Simulation summary

Q: What does BEEF-vdW give for L12 VIr$_3$ (at p = 9 GPa)?
A: The V/N is 14 Å³ per atom.
Experiment gives VIr3 (Pm-3m) at ambient pressure a volume of 13.85 Å³/atom (diffraction).

Q: What does r2SCAN give for AgSbS2 (Pnma)?
A: The E$_f$ is -0.3 eV per atom.
In the lab, AgSbS2 (phase not stated) shows a formation enthalpy of -103 kJ/mol (298 K, EMF).

Q: What does r2SCAN give for LiLaYC$_3$O$_9$F (P3m1)?
A: The V/N is 11 Å³ per atom.

Task: estimate the PBEsol result for TiNbV$_4$ (F$\bar{4}$3m) (remark: without LO-TO splitting).
Answer: ω$_{max}$(Γ) 351 cm⁻¹

Task: estimate the PET-MAD-S 1.6 (machine-learned potential) result for BaMg$_4$Sn$_2$Si (P4/mmm) (in the unit cell of BaMg$_4$Ge$_2$Si).
Answer: minimum optical phonon frequency ω$_{min}$ at the Γ point (imaginary modes negative) 66.23 cm⁻¹

Q: What does r2SCAN give for TaAlIr$_3$ (Cmcm)?
A: The E$_f$ is -0.6 eV per atom.

Q: What does PET-MAD-S 1.6 (machine-learned potential) give for Li$_2$LaYSe$_4$ (P2/m)?
A: The V/N is 24 Å³ per atom.

Q: What does SevenNet-0 (machine-learned potential) give for Sn2Ge4SiC (Fmm2) (+0.8% uniaxial strain along [001]) (remark: doubtful: it relaxed to a cell whose proportions differ from the given one's by over 8%)?
A: The elastic strain energy is 0.191 meV atom⁻¹ and the stress along the uniaxial loading direction (positive for tension) is 0.330 GPa.

Task: estimate the MACE-MPA-0+D3(BJ) (machine-learned potential) result for CaN$_2$Cl$_2$ (C2/m).
Answer: E$_f$ -1.6 eV per atom

Q: What does PET-MAD-S 1.6 (machine-learned potential) give for In$_3$AlP$_4$ (R3m)?
A: The E$_f$ is -0.4 eV per atom.

Task: estimate the LDA result for MgLaCuZn (F-43m) (on the lattice of MgScCuZn).
Answer: density of states N(E) averaged over approximately E$_F$ ± 0.2 eV 0.350 states/eV per atom and avg. Fermi velocity v$_F$ 4.964 10⁵ m/s

Task: estimate the PBEsol result for MgHgZn2Te4 (I-42m).
Answer: C33 61.52 GPa, C44 22.99 GPa, ω$_{max}$(Γ) of the simulation cell 267.9 cm⁻¹, VRH Poisson's ratio 0.328, v$_L$ (polycrystal) 3.381 km s⁻¹ and S-wave velocity of the polycrystalline material 1.711 km s⁻¹

Task: estimate the PBEsol result for V$_3$AgCu (I4mm).
Answer: E$_f$ 0.1 eV per atom

Task: estimate the HSEsol result for Bi$_4$S$_4$ICl$_3$ (P3m1).
Answer: theoretical band gap 2.2 eV

Q: What does PBEsol give for Ta$_4$Ru$_3$ (P6/mmm)?
A: The minimum optical phonon frequency ω$_{min}$ at the Γ point (imaginary modes negative) is 72.41 cm⁻¹.

Task: estimate the BEEF-vdW result for 1T-MnSe2 (P-3m1) (remark: doubtful: it relaxed to a cell whose proportions differ from the given one's by over 8%).
Answer: E$_f$ -0.5 eV per atom
In the lab, MnSe2 (Pa-3) shows a formation enthalpy of -40 kcal/mol, or -0.578 eV/atom.

Task: estimate the rMS-RPBEl result for LiZrRhPb (F$\bar{4}$3m).
Answer: V/N 17 Å³ per atom

Q: What does PBEsol give for nickel orthosilicate spinel (under biaxial strain of +0.8% in the (110) plane)?
A: The largest atomic spin magnetic moment is 1.579 μ_B, the elastic strain energy is 1.264 meV atom⁻¹ and the ⟨σ$_∥$⟩ (tension positive) is 2.737 GPa.
Experiment gives Ni2SiO4 (Pnma) an ordered moment of 2.08 μB (for Ni, the larger of two sites' moments, at 2 K, by neutron diffraction, on a powder).

Q: What does HSE06 give for Ba2Nb2O7 (C2/m)?
A: The theoretical band gap is 5.8 eV.

Q: What does PET-OMat-S (machine-learned potential) give for Ba$_2$IrO$_4$ (I4/mmm)?
A: The V/N is 16 Å³ per atom.

Q: What does r2SCAN give for Ta$_2$ZrCN$_2$ (P3m1)?
A: The minimum optical phonon frequency ω$_{min}$ at the Γ point (imaginary modes negative) is 89.59 cm⁻¹.

Task: estimate the WC result for beta-ZrSi (Cmcm) (+3% biaxial strain in the (010) plane, other dimensions held).
Answer: density of states N(E) averaged over approximately E$_F$ ± 0.2 eV 0.336 states/eV per atom

Q: What does HSE06 give for Nb$_2$WAl (Fm$\bar{3}$m)?
A: The V/N is 17 Å³ per atom.

Task: estimate the HISS result for AgAu5Cd2 (I4/mmm) (on the lattice of AgAu5In2) (remark: doubtful: it relaxed to a cell whose proportions differ from the given one's by over 8%).
Answer: density of states N(E) averaged over approximately E$_F$ ± 0.2 eV 0.219 states/eV per atom